Calculated properties

According to PBEsol, rock-salt CNb in Fm-3m, No. 225 (at 2 GPa) has an average DOS within approximately ±0.2 eV of the Fermi level of 0.358 states/eV per atom, an average v<sub>F</sub> of 8.245 10⁵ m/s, a G<sub>VRH</sub> of 226.0 GPa, an E<sub>VRH</sub> of 552.0 GPa, a second-order elastic constant C<sub>11</sub> of 741.1 GPa and a second-order elastic constant C<sub>12</sub> of 124.8 GPa. Experiment gives CNb (B1, Fm-3m) at ambient pressure a shear modulus of 188 GPa (300 K). Experiment gives CNb (Fm-3m) at ambient pressure a Young's modulus of 580 GPa. Experiment gives CNb (rock salt, Fm-3m) at ambient pressure a C11 of 620 GPa (single crystal) and a C12 of 200 GPa (single crystal). According to PBEsol, La<sub>2</sub>O<sub>2</sub>Se in P-3m1, No. 164 has an a of 4.046 Å, a unit cell dimension c of 7.093 Å, a density ρ of 6.420 g/cc, a ⟨d<sub>NN</sub>⟩ of 2.531 Å and a mean nearest-neighbour (NN) distance of selenium for a coordination number of 6 of 3.102 Å. Measurements on La2O2Se (P-3m1) find a = 4.07, c = 7.124 Å (hexagonal La2O3 type). According to PBEsol, C<sub>2</sub>SiTi in P3m1, No. 156 (+2.25% uniaxial strain along [11-20]) has a VRH Poisson's ratio of 0.302, an isotropic aggregate V<sub>P</sub> of 8.676 km/s, an isotropic aggregate V<sub>S</sub> of 4.621 km/s and a Debye temperature derived from elastic moduli of 680.5 K. According to PBE, K4IBr3 in Pm-3m has a theoretical bandgap of 4.15 eV. At the PBEsol level, CsHgBr3 in Pm-3m shows a bulk modulus of 29 GPa. According to PBEsol, zinc-blende BP (+1.6% uniaxial strain along [001]) has a density ρ of 2.974 g/cc, a ⟨d<sub>NN</sub>⟩ of 1.964 Å, a smallest first-neighbour distance of phosphorus of 1.964 Å, a maximum first-shell P–neighbour separation r<sub>max</sub> of 1.964 Å and an average strain perpendicular to the loading direction of -0.287 %. In experiments on unstrained BP (zincblende, F-43m), the density is 2.94 g/cm³. According to PBEsol, rock-salt OZn in Fm-3m, No. 225 has a VRH Poisson's ratio of 0.336, an isotropic aggregate V<sub>P</sub> of 6.371 km/s, an isotropic aggregate V<sub>S</sub> of 3.168 km/s and a Debye temperature derived from elastic moduli of 496.2 K. Measurements on OZn (P63mc) find a Poisson's ratio of 0.34 and a transverse speed of sound of 2945 m/s (single crystal, thickness shear mode). Measurements on OZn (hexagonal, point group 6mm, P63mc) find a longitudinal speed of sound of 6400 m/s (single crystal, extensional mode). Measurements on OZn (wurtzite, P63mc) find a Debye temperature of 416 K (extrapolated to 0 K). According to PET-OMAD-S (machine-learned potential), W in Im-3m, No. 229 has a VRH Poisson's ratio of 0.322, an isotropic aggregate V<sub>P</sub> of 4.829 km/s, an isotropic aggregate V<sub>S</sub> of 2.473 km/s and a Debye temperature derived from elastic moduli of 329.4 K. Experiment gives it a Poisson's ratio of 0.28 (bcc), a longitudinal speed of sound of 5.2 km/s (298 K), a transverse speed of sound of 2870 m/s (bcc) and a Debye temperature of 310 K (bcc, mean value). At the PET-OMat-S (machine-learned potential) level, O<sub>4</sub>SiSn<sub>2</sub> in Fd-3m, No. 227 shows a lowest optical-branch frequency at the BZ center (negative for an imaginary mode) of -122.6 cm⁻¹. According to r²SCAN, AlB2-type B<sub>2</sub>Nb (at 6 GPa) has a ρ<sub>ph</sub>(300 K) in the ab plane of 8.820 μΩ·cm, a phonon-limited electrical resistivity ρ<sub>c</sub> at 300 K of 8.664 μΩ·cm, an electron-phonon interaction constant lambda of 0.751 and a 300 K electron mean free path of 7.453 nm. Experimentally, B2Nb (C32, hexagonal, P6/mmm) at ambient pressure has a resistivity of 12 μΩ cm. Experimentally, B2Nb (P6/mmm) at ambient pressure has a resistivity of 12 μΩ cm (293 K) and an electron–phonon coupling constant of 0.36 (polycrystal, by McMillan's formula, McMillan formula from calorimetric Tc and Debye temperature). According to PBE, fluorite-type AuIn<sub>2</sub> (at 4 GPa) has an average DOS within approximately ±0.2 eV of the Fermi level of 0.349 states/eV per atom, an average v<sub>F</sub> of 11.34 10⁵ m/s, a G<sub>VRH</sub> of 21.27 GPa, an E<sub>VRH</sub> of 58.42 GPa, a second-order elastic constant C<sub>11</sub> of 101.1 GPa and a second-order elastic constant C<sub>12</sub> of 64.84 GPa. At the PET-OMAD-S (machine-learned potential) level, the cobalt zirconium silicide Co<sub>2</sub>ZrSi<sub>2</sub> in I4/mmm, No. 139 (at 5 GPa) shows a V/N of 12.8 Å³ per atom. At the PBEsol level, NaSbTe<sub>2</sub> in R-3m, No. 166 shows an E<sub>f</sub> of -0.44 eV per atom. At the PBE0@PBE level, zinc-blende GaP in F-43m, No. 216 (-2.25% biaxial strain in the (001) plane, other dimensions held) shows a theoretical smallest valence-to-conduction band gap at the same k-point of 3.879 eV. In experiments on unstrained GaP (F-43m), the smallest direct gap is 2.74 eV (approximate). At the vdW-DF-cx level, CaF2-type CoSi<sub>2</sub> (at 15 GPa) shows an average DOS within approximately ±0.2 eV of the Fermi level of 0.321 states/eV per atom and an average v<sub>F</sub> of 7.801 10⁵ m/s. At the PBEsol level, the yttrium nickel silicide YNi<sub>2</sub>Si<sub>2</sub> in I4/mmm, No. 139 shows a second-order elastic constant C<sub>33</sub> of 238.5 GPa, a second-order elastic constant C<sub>44</sub> of 88.42 GPa, a VRH Poisson's ratio of 0.284, an isotropic aggregate V<sub>P</sub> of 6.434 km/s, an isotropic aggregate V<sub>S</sub> of 3.531 km/s and a Debye temperature derived from elastic moduli of 480.0 K. According to PBE, the sodium iodide NaI in Fm-3m, No. 225 (at 2 GPa) has a bulk modulus of 24 GPa. Experimentally, NaI (Fm-3m) at ambient pressure has a bulk modulus of 16.1 GPa (295 K, average of room-temperature measurements in Landolt-Börnstein). At the rev-vdW-DF2 level, TiAu<sub>2</sub>In intermetallic in Fm-3m, No. 225 (remark: doubtful: it includes the strain energy of another functional's geometry) shows an E<sub>f</sub> of -0.31 eV per atom. At the PBEsol level, CNNbW in P3m1, No. 156 shows an average DOS within approximately ±0.2 eV of the Fermi level of 0.139 states/eV per atom, an orientationally averaged unscreened plasma frequency of 2.087 eV, an intraband plasma frequency ω<sub>p</sub> (E ∥ ab) of 2.251 eV, a ħω_p,c of 1.712 eV, a direction-averaged resistivity scaling figure of merit (ρ<sub>0λ</sub>) of 41.66 10⁻¹⁶ Ω m² and a basal-plane ρλ of 37.13 10⁻¹⁶ Ω m². According to SevenNet-l3i5 (machine-learned potential), BGaP<sub>2</sub> in P-4m2, No. 115 has a bulk modulus of 136 GPa. At the WC level, CNNbTi in P3m1, No. 156 shows an average DOS within approximately ±0.2 eV of the Fermi level of 0.737 states/eV per atom and an average v<sub>F</sub> of 2.466 10⁵ m/s. At the vdW-DF-C09 level, TaNbP2 in P-6m2 shows a V/N of 15.7 Å³ per atom. According to AM05, zinc-blende SeZn has an electron band mass of 0.10 m₀. Experiment gives SeZn (F-43m) an electron mass of 0.17 m_e. At the PBEsol level, TiAl3-type InPd<sub>3</sub> shows an E<sub>f</sub> of -0.46 eV per atom.